compound, symmetry, case, method, remark, result, observed
cubic ZrLi, Pm-3m, lattice fixed to that of ZrRu, WC, -, density of states N(E) averaged over approximately EF ± 0.2 eV 0.999 states/eV per atom; mean magnitude of the group velocity on the Fermi surface 3.384 10⁵ m/s, -
orthorhombic WVC2, Pmm2, -, MACE-MPA-0 (machine-learned potential), -, minimum optical phonon frequency ω_min at the Γ point (imaginary modes negative) 175.1 cm⁻¹, -
rhombohedral TiPd, R-3m, -, optB88-vdW, doubtful, density of states N(E) averaged over approximately EF ± 0.2 eV 1.302 states/eV per atom, -
Pb2Cd2SnTe5, R3m, +0.75% biaxial strain in the (0001) plane, r²SCAN, -, relative change in the (0001) interplanar spacing -0.731 %, -
orthorhombic NaMgF3, Pnma, uniaxial [100] strain of +4.5%, SevenNet-l3i5 (machine-learned potential), -, V/N 12.0 Å³ per atom, "unstrained NaMgF3 (Pnma): volume = 11.15 Å³/atom (4 K, diffraction)"
orthorhombic Mg2ZnO3, Pmmm, at p = 1.5 GPa, MACE-MPA-0 (machine-learned potential), -, V/N 9.7 Å³ per atom, -
trigonal Hf3Zr2S5Te5, P3m1, (0001) in-plane biaxial strain of +0.5%, r2SCAN+D3(BJ), -, relative change in the (0001) interplanar spacing -0.289 %, -
kesterite-type Cu2ZnSnSe4, -, "(001) plane strained biaxially by -2.25%, remaining dimensions unchanged", r²SCAN, -, strain energy per atom 11.19 meV/atom; average of the two in-plane principal stresses (tension taken as positive) -3.517 GPa, -